Simulation summary

- Cd5S4Se (space group R3m), +1.6% biaxial strain in the (10-10) plane: PBE+D3 mean electron mass 0.10 m_e
- Hf5C2N3 (space group C2/m): MACE-MPA-0 (machine-learned potential) bulk modulus 289 GPa
- tin(IV) selenide (space group Ibam): HSE06@PBE computed smallest direct gap 2.094 eV; vs experiment: SnSe2 (CdI2 type (C6), P-3m1): smallest direct gap 1.62 eV (direct transition, optical absorption)
- NaCl-type cuprous chloride: DFT-PBE shear modulus (Hill average) 4.41 GPa, Young's modulus (Hill average) 12.92 GPa, energy relative to the wurtzite structure 170.4 meV/atom, Poisson's ratio (Hill average) 0.463; vs experiment: CuCl (F-43m): shear modulus 8.9 GPa, Young's modulus 24.8 GPa; CuCl (zincblende, F-43m): Poisson's ratio 0.396 (Hill average from single-crystal stiffnesses, ultrasonic pulse)
- GeSiO4 (space group C2): MACE-MPA-0 (machine-learned potential) volume 16.5 Å³/atom
- cubic tungstic oxide: DFT-PBE (remark: doubtful) hole mass (harmonic mean over directions) 1.735 m_e
- InGaSSe, sheet, +1.5% biaxial strain in its plane: DFT (LDA) lowest optical phonon at the zone centre (negative if imaginary) 51.96 cm⁻¹
- SnBiGaSe4, sheet: DFT-PBE mean distance to the nearest neighbour 2.818 Å, height between the outermost atoms 10.15 Å, lattice constant a 4.052 Å, mean distance from the Ga site to its 6 nearest neighbours 2.761 Å
- Na4FeO3 (space group Cc), spins ferromagnetic: mBJ net moment 0.50 μB/atom
- Mg2Cd2SeTe3 (space group C2): optB86b-vdW (remark: doubtful: it includes the strain energy of another functional's geometry) energy of formation -0.68 eV/atom
- GeSi3 (space group P3m1), +3% biaxial strain in the (0001) plane, other dimensions held: Tersoff (force field) (remark: without LO-TO splitting) top optical phonon 483 cm-1; vs experiment: Si0.75Ge0.25 (diamond-type random alloy, Fd-3m): highest zone-centre phonon 502 cm⁻¹ (film, 300 K, Raman scattering)
- Pt2Ni2GeSi3 (space group Pm), +0.5% uniaxial strain along [010]: DFT-PBEsol volume 13.7 Å³/atom
- W4Se3Te5 (space group Pm), +1.5% biaxial strain in the (001) plane: r2SCAN+D3(BJ) longest distance from W to its first shell of neighbours 2.881 Å, strain normal to the (001) plane -1.253 %
- CoRh4Al5 (space group P4/m): DFT-PBE density of states within about 0.2 eV of the Fermi level 0.303 states/eV per atom
- Ga3Te2S (space group P-3m1): SevenNet-l3i5 (machine-learned potential) shear modulus (Hill average) 15.41 GPa, Young's modulus (Hill average) 41.51 GPa, elastic constant C11 66.94 GPa, elastic constant C12 41.14 GPa, elastic constant C13 34.70 GPa, elastic constant C33 55.72 GPa
- Cd2HgF6 (space group Immm): SevenNet-l3i5 (machine-learned potential) energy of formation -1.98 eV/atom
- Ga4Al4P3As5 (space group Pm), +0.8% uniaxial strain along [010]: GFN1-xTB (tight binding) volume 22.4 Å³/atom
- Pd6GeSi2 (space group P-6), +1% uniaxial strain along [0001]: DFT-PBE (remark: doubtful: the k-mesh, or the interpolation on it, may be too coarse) density of states within about 0.2 eV of the Fermi level 0.222 states/eV per atom
- MoSiC2 (space group P3m1): DFT-r2SCAN (remark: without LO-TO splitting) top optical phonon 805 cm-1
- CdHgSeTe (space group P3m1), +2.25% shear strain between [0001] and [11-20]: DFT-PBEsol energy relative to the unstrained cell 0.490 meV/atom, shear stress 0.230 GPa
- Hf3ZrO8 (space group Amm2), -2.4% uniaxial strain along [010]: DFT (LDA) computed band gap 4.32 eV
- Ba2ZnTeO6 (space group Fm-3m), -2% biaxial strain in the (001) plane: HSE06@PBE computed band gap 2.46 eV; vs experiment: unstrained Ba2ZnTeO6 (12-layer polytype, R-3m): band gap 3.52 eV (powder, UV-visible absorption)
- Sc2Ge2Te5 (space group P-3m1), +1% uniaxial strain along [11-20], other dimensions held: rev-vdW-DF2 mean distance to the nearest neighbour 2.919 Å, shortest distance from Te to its first shell of neighbours 2.844 Å, longest distance from Te to its first shell of neighbours 3.078 Å
- Hf2ZrTiO8 (space group Cmm2), -3% uniaxial strain along [100]: DFT-PBE (remark: doubtful) mean electron mass 1.67 m_e